Formula & Symmetry & Case & lab value & Functional & Remark & Result \\
\hline
scheelite-type BaMoO$_4$ & I4$_1$/a & - & optical gap 4.47 eV (scheelite, powder, ball-milled 30 min at 850 rpm, crystallite size 27 nm, UV-Vis absorption) & DD-r²SCANH & - & calculated direct gap E$_g$,dir 7.042 eV \\
BaCu$_2$GeS$_4$ & I$\bar{4}$2m & - & - & AK13 & - & m$_h$* (harmonic average over directions) 1.255 m₀; median optical excitation energy 6.414 eV \\
MgAgZn$_2$Se$_4$ & C2 & - & - & r²SCAN & - & cell volume per atom 24.5 Å3/atom \\
Ga2B3N3P2 & I-4m2 & at 3 GPa & - & r²SCAN & doubtful: it relaxed to a cell whose proportions differ from the given one's by over 8% & D(E) averaged from about 0.2 eV below to about 0.2 eV above E$_F$ 0.269 states/eV per atom \\
Sc$_2$S$_2$Se & R$\bar{3}$m & - & - & HSEsol & - & calculated electronic band gap 2.59 eV \\
Be2BO3H & R-3c & -1.5% biaxial strain in the (0001) plane & - & PBEsol & - & calculated direct gap E$_g$,dir 6.183 eV \\
LiCoC$_2$O$_6$ & R$\bar{3}$ & - & - & HSE06 & - & lowest optical phonon frequency at Γ (imaginary shown as negative) 246.3 cm-1 \\
Ti$_3$Co$_2$Cu & P4/mmm & [001]–[100] shear strain: +1.5% & - & rMS-RPBEl & - & D(E) averaged from about 0.2 eV below to about 0.2 eV above E$_F$ 1.183 states/eV per atom \\
MoAu$_3$ & R$\bar{3}$m & - & - & MACE-MPA-0 (machine-learned potential) & - & cell volume per atom 17.3 Å3/atom \\
MnFe3Ni12 & P4/mmm & +0.5% uniaxial strain along [110] & - & CHGNet 0.3.0 (machine-learned potential) & - & cell volume per atom 11.0 Å3/atom \\
Cu$_3$ClI$_2$ & Imm2 & - & - & LDA & - & calculated electronic band gap 0.82 eV \\
Sc$_3$Ir$_2$Mg$_3$ & P$\bar{6}$2m & - & - & HSE06 & without LO-TO splitting & highest phonon wavenumber at q = 0 (without LO–TO splitting) 289 cm-1 \\
Sn$_3$Pb$_3$S$_2$Te$_4$ & Pm & uniaxial [100] strain of -0.5% & - & PET-OMat-S (machine-learned potential) & - & cell volume per atom 31.9 Å3/atom \\
ZrSn$_2$S$_6$ & P$\bar{3}$m1 & - & - & N12-SX & - & calculated electronic band gap 1.95 eV \\
LuNbO$_4$ & I4$_1$/a & keeping the LuBiO$_4$ lattice & - & r²SCAN & doubtful & m$_h$* (harmonic average over directions) 2.314 m₀ \\
ScPt2Ge & Cmcm & - & - & MACE-MPA-0 (machine-learned potential) & - & cell volume per atom 17.0 Å3/atom \\
NpFe$_2$ & Fd$\bar{3}$m & - & - & PBEsol & - & E$_f$ 0.08 eV atom⁻¹ \\
IrCo$_3$ & Pm$\bar{3}$m & - & - & r²SCAN & - & cell volume per atom 12.1 Å3/atom \\
KScRu$_2$O$_6$ & P4/mmm & at 3 GPa & - & AM05 & - & cell volume per atom 11.2 Å3/atom \\
SnPtS$_3$Te & P3m1 & uniaxial [11$\bar{2}$0] strain of +1.6% & - & TPSS & - & D(E) averaged from about 0.2 eV below to about 0.2 eV above E$_F$ 0.237 states/eV per atom \\
alpha-Ta$_2$C & P$\bar{3}$m1 & - & band gap 0 eV (a metal, no gap) & rev-vdW-DF2 & - & calculated electronic band gap 0.00 eV \\
MgB2GeO6 & R-3 & at 4 GPa & - & PET-MAD-S 1.6 (machine-learned potential) & - & cell volume per atom 8.5 Å3/atom \\
Mo$_2$W$_5$ & R$\bar{3}$m & - & - & PET-MAD-S 1.6 (machine-learned potential) & - & lowest optical phonon frequency at Γ (imaginary shown as negative) 123.4 cm-1 \\
Mo$_3$Rh & Pm$\bar{3}$n & - & - & PBEsol & - & cell volume per atom 15.0 Å3/atom \\
Ba$_2$IrAu & R3m & under biaxial strain of -1.2% in the (0001) plane & - & r²SCAN & doubtful: the average over energy may be far from the value at the Fermi level itself, and can even change the other way & D(E) averaged from about 0.2 eV below to about 0.2 eV above E$_F$ 0.665 states/eV per atom \\
ScCr4C4 & I4/m & at 6 GPa & - & SevenNet-0 (machine-learned potential) & - & cell volume per atom 9.8 Å3/atom \\
C10H20N6NiO8S2 & P-1 & at 2 GPa & C10H20N6NiO8S2 (P-1) at ambient pressure: volume 9.36 Å³/atom (293 K, diffraction) & LDA & doubtful: the cell isn't fully relaxed & cell volume per atom 7.9 Å3/atom \\
HfZrGe2O8 & P-42m & - & - & DSH & - & calculated direct gap E$_g$,dir 3.586 eV; median optical excitation energy 10.84 eV \\
Mo4CoRh & F-43m & - & - & HSE06 & - & calculated electronic band gap 0.00 eV \\
Ba2BiCl & R-3m & - & - & HSE06 & - & cell volume per atom 41.4 Å3/atom \\
In5GaP4Sb2 & Cm & -0.8% biaxial strain in the (001) plane & - & r²SCAN & - & cell volume per atom 27.3 Å3/atom \\
Ni2GeSi & P4/nmm & +3% biaxial strain in the (001) plane & - & r²SCAN & doubtful & energy difference ΔE with respect to the unstrained lattice 15.87 meV/atom \\